{"formula": "tetragonal Zr2Ga", "sg": "I4/mcm, tetragonal", "xc": "revPBE", "lattice constant a [angstrom]": 6.753, "c lattice constant [angstrom]": 5.481, "expt.": "a = 6.712, c = 5.443 Å (CuAl2 type)"}
{"formula": "stibnite (Sb2S3)", "case": "on the r2SCAN+rVV10 structure", "xc": "r2SCAN+rVV10 with independent particles and r2SCAN+rVV10's gap", "remark": "at long wavelengths", "refractive index (RI)": 3.52, "linear birefringence": 0.606, "expt.": "refractive index 4.49 (stibnite, at 589.3 nm, lower of two directional values), size of the birefringence 0.37 (stibnite, single crystal, at 431 nm, difference of two measured principal indices)"}
{"formula": "tetragonal CsAuBr3 perovskite", "sg": "I4/mmm, tetragonal", "case": "on the r2SCAN+rVV10 structure", "xc": "LAK", "calculated band-gap energy [eV]": 0.47, "expt.": "band gap 1.6 eV (optical measurement)"}
{"formula": "D022 VNi3", "sg": "I4/mmm, tetragonal", "xc": "revPBE", "volume per atom [Å³/atom]": 11.4, "expt.": "volume 11.31 Å³/atom (diffraction)"}
{"formula": "orthorhombic Ag2CrO4", "sg": "Pnma, orthorhombic", "xc": "PBE+U", "lattice constant a [angstrom]": 10.295, "b lattice parameter [angstrom]": 7.009, "c lattice constant [angstrom]": 5.649, "expt.": "a = 10.063, b = 7.029, c = 5.54 Å (diffraction, on the paper's own axes)"}
{"formula": "orthorhombic MgB4", "sg": "Pnma, orthorhombic", "xc": "HSE06 hybrid DFT", "lattice constant a [angstrom]": 5.427, "b lattice parameter [angstrom]": 4.371, "c lattice constant [angstrom]": 7.431, "expt.": "a = 5.464, b = 4.428, c = 7.472 Å (diffraction, on the paper's own axes)"}
{"formula": "cubic ZrTe3O8", "sg": "Ia-3, cubic", "xc": "RPBE", "volume per atom [Å³/atom]": 17.7, "expt.": "volume 15.06 Å³/atom (293 K, diffraction)"}
{"formula": "orthorhombic BaMnF4", "sg": "Cmc2_1, orthorhombic", "xc": "r2SCAN meta-GGA", "remark": "in its own antiferromagnetic order", "net magnetization [μ_B/atom]": 0.00}
{"formula": "rock salt AgBr", "sg": "Fm-3m, cubic", "xc": "HSEsol", "calculated direct gap Eg^dir [eV]": 3.75, "expt.": "AgBr (phase not stated): smallest direct gap 4.44 eV (4.2 K, exciton peak plus binding energy, optical absorption)"}
{"formula": "scheelite HfGeO4", "xc": "vdW-DF3-opt2", "lattice constant a [angstrom]": 4.870, "c lattice constant [angstrom]": 10.524, "expt.": "a = 4.862, c = 10.497 Å"}
{"formula": "NaBa4Sb3O12", "sg": "Im-3m", "xc": "DFT (PBE)", "calculated band-gap energy [eV]": 1.65}
{"formula": "Mn3B4", "sg": "Immm", "xc": "AM05", "heat of formation [eV per atom]": -0.47, "expt.": "formation enthalpy -236.4 kJ/mol (orthorhombic, 298 K)"}
{"formula": "alpha-GeTe", "xc": "r2SCAN meta-GGA", "volume per atom [Å³/atom]": 28.0, "expt.": "GeTe (Fm-3m): volume 27.27 Å³/atom (diffraction)"}
{"formula": "cadmoselite (CdSe)", "xc": "OFR2", "volume per atom [Å³/atom]": 28.1, "expt.": "volume 28.05 Å³/atom (diffraction)"}
{"formula": "orthorhombic HgCl2", "sg": "Pnma, orthorhombic", "xc": "HSE06+D3", "heat of formation [eV per atom]": -0.80, "expt.": "formation enthalpy -224.3 kJ/mol (orthorhombic)"}
{"formula": "rock salt NaBr", "sg": "Fm-3m, cubic", "xc": "SCAN", "TO phonon frequency at Γ [cm⁻¹]": 146, "expt.": "zone-centre TO phonon 134 cm⁻¹ (infrared reflectivity oscillator fit)"}
{"formula": "orthorhombic PbBiO2Cl", "sg": "Cmcm, orthorhombic", "xc": "r2SCAN+D3", "lattice constant a [angstrom]": 5.624, "b lattice parameter [angstrom]": 12.343, "c lattice constant [angstrom]": 5.572, "expt.": "a = 5.627, b = 12.425, c = 5.575 Å (diffraction, on the paper's own axes)"}
{"formula": "LiYF4", "sg": "I41/a", "xc": "BEEF-vdW", "remark": "without LO-TO splitting", "maximum zone-center phonon frequency (no LO-TO splitting) [cm⁻¹]": 440, "expt.": "highest zone-centre phonon 447 cm⁻¹ (Raman)"}
{"formula": "cubic Cs2SnI6", "sg": "Fm-3m, cubic", "xc": "vdW-DF-cx", "remark": "without LO-TO splitting", "maximum zone-center phonon frequency (no LO-TO splitting) [cm⁻¹]": 157}
{"formula": "orthorhombic CsGdCdSe3", "sg": "Cmcm, orthorhombic", "xc": "HSEsol", "volume per atom [Å³/atom]": 31.3, "expt.": "volume 31.48 Å³/atom (153 K, diffraction)"}
{"formula": "dolomite CaMg(CO3)2", "sg": "R-3, rhombohedral", "xc": "LAK, Reuss's bound, as under hydrostatic pressure", "compression modulus [GPa]": 100, "expt.": "bulk modulus 90.7 GPa (dolomite, ordered, powder, 298 K, high-pressure synchrotron X-ray diffraction)"}
{"formula": "monoclinic Bi2CdS4", "sg": "C2/m, monoclinic", "xc": "DFT (PBEsol)", "calculated band-gap energy [eV]": 1.22}
{"formula": "tetragonal CaC2", "sg": "I4/mmm, tetragonal", "xc": "AM05", "volume per atom [Å³/atom]": 15.6, "expt.": "CaC2 (P-1): volume 16.32 Å³/atom (diffraction)"}
{"formula": "cerussite (PbCO3)", "xc": "MACE-MPA-0 (a learned potential that was trained on PBE), at its own relaxed structure and not DFT's", "volume per atom [Å³/atom]": 14.4, "expt.": "volume 13.50 Å³/atom (diffraction)"}
{"formula": "tetragonal PtS", "sg": "P4_2/mmc, tetragonal", "xc": "PBE+D3", "lattice constant a [angstrom]": 3.473, "c lattice constant [angstrom]": 6.114, "expt.": "a = 3.47, c = 6.12 Å (cooperite)"}
{"formula": "hexagonal CrH", "sg": "P6_3/mmc, hexagonal", "xc": "PBE+D3", "spin moment at the Cr site [μB]": 0.00}
{"formula": "rhombohedral CsGeCl3", "xc": "RPBE", "remark": "it relaxed far from the starting structure", "heat of formation [eV per atom]": -1.37}
{"formula": "tetragonal VMoO5", "sg": "P4/n, tetragonal", "case": "on the r2SCAN+U+rVV10 structure", "xc": "HISS", "calculated direct gap Eg^dir [eV]": 4.41, "expt.": "optical gap 0.9 eV (direct allowed extrapolation, lower of two edges, photoacoustic spectroscopy)"}
{"formula": "orthorhombic TiOCl", "sg": "Pmmn, orthorhombic", "xc": "r2SCAN+U+rVV10", "volume per atom [Å³/atom]": 17.1, "expt.": "volume 17.14 Å³/atom (diffraction)"}
{"formula": "TmPt2", "sg": "Fd-3m", "xc": "SCAN", "heat of formation [eV per atom]": -1.33}
{"formula": "Mn3Si", "sg": "Fm-3m", "xc": "BLYP", "volume per atom [Å³/atom]": 11.7, "expt.": "volume 11.71 Å³/atom (diffraction)"}
{"formula": "monoclinic LaPO4", "sg": "P2_1/c, monoclinic", "xc": "vdW-DF3-opt2", "volume per atom [Å³/atom]": 12.8, "expt.": "volume 12.66 Å³/atom (diffraction)"}